Calculated properties

According to r²SCAN+U, vanadium pentoxide in Cc has a theoretical min. direct gap of 2.19 eV. Measurements on V2O5 (Pmmn) find a smallest direct gap of 2.3 eV (powder, diffuse reflectance).

According to r²SCAN+rVV10, Cs2BiCl6 in Fm-3m has a volume of 31.1 A^3/atom.

At the r²SCAN+rVV10 level, CsLuI2Cl2 in P2/c shows a theoretical density of 4.24 g/cm3, a decomposition energy ΔEd (compound minus competing phases) of 37 meV/atom and an atomisation energy per atom of 3.91 eV/atom.

At the r²SCAN+U level, potassium ferrite in P41212 shows a theoretical min. direct gap of 3.58 eV.

At the r²SCAN+rVV10 level, MnSbS2Br in C2/m shows a formation energy of -0.78 eV/atom.

According to DFT-PBE, Ca3B2N8 in Cmmm has a magnetization M of 0.00 μ_B/atom.

At the DFT-r2SCAN level, YBe2Si2 in C2/m (no spin) shows a formation energy of -0.34 eV/atom.

According to DFT-r2SCAN, LiScAgSi2 in I-4m2 has a magnetization M of 0.00 μ_B/atom.

According to DFT-r2SCAN, Hg2As3Cl in C2/c has a magnetization M of 0.00 μ_B/atom.

According to DFT-r2SCAN, EuSnF6 in Fm-3m (remark: the magnetic order is undecided) has a magnetization M of 0.88 μ_B/atom.

At the DFT-PBE level, ScFe6Ge4As2 in P6/mmm shows a maximum local magnetic moment of 2.13 Bohr magnetons, a saturation magnetization of 0.00 T, a magnitude of the spin polarization at the Fermi level of 0.0 % and an energy of the lowest non-ferromagnetic order relative to the ferromagnetic state of -35 meV per magnetic atom.

According to r²SCAN+rVV10, Na2Fe2Cl9 in P-1 has a theoretical min. direct gap of 1.63 eV.

According to the learned potential PET-OMATPES (at r²SCAN+U's structures), Rb3VNF5 in I4/m has an energy in excess of the mixture or the other attempt from a machine-learned interatomic potential of 83 meV/atom and a ML-potential pressure P at the DFT lattice parameters of -0.8 GPa.

According to DFT-r2SCAN, HfTaN3 in Pnma has a theoretical band gap of 1.55 eV.

At the DFT-HSE06 level, LaLuAu2O4 in C2/m shows a formation energy of -2.25 eV/atom.

According to DFT-r2SCAN, Sr3Cu2O4 in Amm2 has a magnetization M of 0.00 μ_B/atom.

According to DFT-r2SCAN, CsSnAs in P63mc has a formation energy of -0.48 eV/atom.

According to DFT-HSE06, TlCuO in I-4m2 has a theoretical band gap of 1.37 eV.

At the r²SCAN+rVV10 level, Ba2P in Fd-3m shows a volume of 48.9 A^3/atom.

According to r²SCAN+U, barium nickelate in Pm-3m has a magnetization M of 0.00 μ_B/atom.

According to DFT-r2SCAN, lutetium oxyfluoride in F-43m has a magnetization M of 0.00 μ_B/atom.

At the DFT-PBE level, Li2BaZnSbAs in C2/m shows a volume of 23.9 A^3/atom.

According to r²SCAN+rVV10, BeBrF in Pnma has a magnetization M of 0.00 μ_B/atom.

According to DFT-r2SCAN, Ca3CdSn2 in P-3m1 has a volume of 27.9 A^3/atom.